{"formula": "lithium iodide", "sg": "P3̄m1, #164", "case": "-0.5% uniaxial strain parallel to [11̄00]", "xc": "r2SCAN+D3(BJ)", "remark": "without LO-TO splitting", "highest zone-center phonon [cm-1]": 298, "experiment": "LiI (Fm-3m): highest zone-centre phonon = 144 cm⁻¹ (film, far-infrared transmission)"}